First-principles data

HSE06 run on orthorhombic perovskite thulium orthoferrite, using the r²SCAN-relaxed structure (remark: on the structure from r²SCAN, of the electrons alone, at long wavelengths) finished: refractive index = 2.22, birefringence = 0.0594
B3LYP run on pyrite-type manganese disulfide finished: formation energy = -0.8 eV/atom [experimental value: formation enthalpy = -53.5 kcal/mol (298 K)]
RPBE run on KCu4AsS4 [P21] (remark: it relaxed far from the starting structure) finished: formation energy = -0.3 eV/atom
r2SCAN run on Sn3Hf5 [P63/mcm] finished: formation energy = -0.4 eV/atom
r2SCAN+rVV10 run on CdSiP2 [I-42d] (remark: without LO-TO splitting) finished: highest zone-center phonon = 483 cm-1
rev-vdW-DF2 run on terbium vanadate [I41/amd] finished: elastic constant C33 = 309 GPa, elastic constant C44 = 45.6 GPa, elastic constant C66 = 16.0 GPa [experimental value: C66 = 13.1 GPa]
r2SCAN+U run on hexagonal cerium sesquioxide finished: spin moment of Ce = 0.92 μB
r2SCAN+D3 run on zircon gadolinium vanadate finished: volume = 14 Å³/atom [experimental value: volume = 13.63 Å³/atom (diffraction)]
optB86b-vdW run on cubic vacancy-ordered double perovskite rubidium hexaiodotellurate finished: formation energy = -0.8 eV/atom
PBE run on 2-manganese tetraphosphide [P-1] finished: lattice constant a = 5.112 Å, lattice constant b = 5.837 Å, lattice constant c = 5.870 Å, cell angle α = 107.33 degrees, cell angle β = 115.83 degrees, cell angle γ = 93.75 degrees [experimental value: a = 5.861, b = 5.104, c = 5.836 Å (diffraction, on the paper's own axes)]
optB88-vdW run on wurtzite zinc sulphide finished: lattice constant a = 3.835 Å, lattice constant c = 6.300 Å [experimental value: a = 3.82, c = 6.25 Å (wurtzite)]
vdW-DF3-opt2 run on A15 GaMo3 finished: lattice constant a = 4.939 Å [experimental value: a = 4.943 Å (β-W type)]
G0W0 and the Wannier-Mott model, for the lowest exciton, which may be dark or indirect run on bismuth telluride chloride [P63mc], after r2SCAN+rVV10 structural relaxation (remark: with the binding by the Wannier–Mott model) finished: calculated optical gap = 2.04 eV [experimental value: band gap = 0.7 eV (polar hexagonal layered, optical spectroscopy)]
MS2 run on alpha-dibismuth trimolybdenum dodecaoxide finished: volume = 14 Å³/atom [experimental value: volume = 14.13 Å³/atom (296 K, diffraction)]
revPBE+D3 run on Sn3Ce [Pm-3m] finished: spin moment of Ce = 0.55 μB
rVV10 run on La3Se4 [I-43d] finished: longitudinal speed of sound = 3.91 km/s, transverse speed of sound = 1.91 km/s, Debye temperature = 211 K [experimental value: Debye temperature = 195 K (calorimetric)]